Computed values

Crystal & Space group & Case & measured & Functional & Remark & Result \\
\hline
Sn$_{2}$AlBiO$_{6}$ & Fm$\bar{3}$m & - & - & PBEsol & - & ΔH$_{f}$ -1.40 eV atom⁻¹ \\
Ti$_{2}$CoCu & P4/mmm & - & - & MACE-MPA-0 (machine-learned potential) & without LO-TO splitting & top zone-centre optical mode 254 cm^-1 \\
Sr2Pd5Cd5 & P-6m2 & +2.4% biaxial strain in the (0001) plane, other dimensions held & - & rSCAN & - & density of states N(E) averaged over approximately E$_{F}$ ± 0.4 eV 0.396 states/eV per atom \\
SrAl$_{2}$TiO$_{6}$ & P4/mmm & at the lattice parameters of SrAl$_{2}$ZrO$_{6}$ & - & TPSS & - & calculated lowest direct bandgap 0.960 eV \\
SnPtS$_{4}$ & P2/m & - & - & PBE+D3(BJ) & - & shortest Sn nearest-neighbour distance 2.551 angstrom; largest Sn–ligand distance in the first coordination shell 2.579 angstrom \\
InGaPAs & R3m & -1% (0001) biaxial strain & - & GFN1-xTB (tight binding) & - & volume per atom 24.1 A^3/atom \\
Cs$_{2}$ZnSeSO$_{6}$ & R$\bar{3}$m & ordered R$\bar{3}$m structure with 0% unlike-atom pairs & - & PBEsol & - & calculated density 4.840 g/cm3; average nearest-neighbor distance 1.949 angstrom; a-axis length 5.522 angstrom; lattice parameter c 41.96 angstrom \\
TiPdAlAs & Pmn2$_{1}$ & ε_[010] = +1.6%, uniaxial & - & PBE & - & density of states N(E) averaged over approximately E$_{F}$ ± 0.2 eV 0.647 states/eV per atom; strain energy E$_{s}$ 1.350 meV per atom; uniaxial stress σ (positive in tension) 1.636 GPa \\
Li$_{2}$TaNbO$_{6}$ & C2 & - & - & MACE-MPA-0 (machine-learned potential) & - & total-energy difference E − E(ordered C2/m) -0.336 meV per atom \\
GeO$_{2}$ & P6$_{3}$/mmc & - & GeO2 (rutile, P42/mnm): band gap 4.68 eV (10 K, optical absorption) & rSCAN & - & calculated bandgap 3.30 eV \\
Mo$_{2}$Al$_{3}$ & I4/mmm & - & - & PBE & - & bulk modulus K 145 GPa \\
GeSnO2 & P4/nmm & - & - & rev-vdW-DF2 & - & conduction-band effective mass 0.29 m_e \\
rock-salt ScSb & Fm-3m & - & volume 24.87 Å³/atom (diffraction) & SevenNet-0 (machine-learned potential) & - & volume per atom 25.9 A^3/atom \\
LaSiGeTaO$_{8}$ & I$\bar{4}$m2 & -0.75% (100) biaxial strain & - & PBEsol & - & strain energy E$_{s}$ 2.146 meV per atom; mean in-plane stress (negative in compression) -3.523 GPa \\
cubic SrRuO$_{3}$ & Pm$\bar{3}$m & P = 3 GPa & SrRuO3 (orthorhombic distorted perovskite (GdFeO3 type), Pnma) at ambient pressure: saturation moment per atom 0.28 μB (high-field magnetization) & PW91 & not the ground state & magnetic moment per atom 0.36 μB per atom \\
NaTaS$_{3}$ & R3c & - & - & PBE & - & calculated bandgap 1.06 eV \\
Pb4SnSeTe4 & Imm2 & - & - & LAK & doubtful: it includes the strain energy of another functional's geometry & ΔH$_{f}$ -0.45 eV atom⁻¹ \\
CdCuO2 & P3m1 & +0.8% uniaxial strain along [0001] & - & LDA & - & density of states N(E) averaged over approximately E$_{F}$ ± 0.2 eV 0.728 states/eV per atom; largest local magnetic moment (spin contribution) 0.002 Bohr magnetons \\
fluorite-type BaCl$_{2}$ & - & - & a = 7.34 Å (fluorite); BaCl2 (Pnma): density 3.87 g/cm³ & PBE & - & a-axis length 7.371 angstrom; calculated density 3.453 g/cm3; average nearest-neighbor distance 3.192 angstrom; shortest Cl nearest-neighbour distance 3.192 angstrom; largest Cl–ligand distance in the first coordination shell 3.192 angstrom \\
Co$_{3}$NiCu$_{3}$Zn & P$\bar{6}$m2 & P = 4 GPa & - & PW91 & - & density of states N(E) averaged over approximately E$_{F}$ ± 0.2 eV 0.810 states/eV per atom; spin polarization around the Fermi energy -52.83 %; largest local magnetic moment (spin contribution) 1.504 Bohr magnetons \\
GaAl$_{2}$As$_{3}$ & Cmcm & - & - & PET-OMat-S (machine-learned potential) & - & lowest zone-center optical phonon frequency (negative if imaginary) -183.6 cm^-1 \\
SnGeC$_{8}$ & R3m & - & - & SevenNet-0 (machine-learned potential) & - & stiffness matrix element C44 95.65 GPa; VRH Poisson's ratio 0.264; longitudinal sound speed in the polycrystalline material 8.833 km/s; shear sound speed (polycrystalline) 4.999 km/s; Debye temperature from elastic constants 825.9 K \\
Y2Sc5GaN8 & P4/mmm & +2% biaxial strain in the (001) plane & - & SevenNet-l3i5 (machine-learned potential) & - & lowest zone-center optical phonon frequency (negative if imaginary) -133.2 cm^-1 \\
HfZrTaN$_{3}$ & P3m1 & - & - & PET-MAD-S 1.6 (machine-learned potential) & - & volume per atom 11.5 A^3/atom \\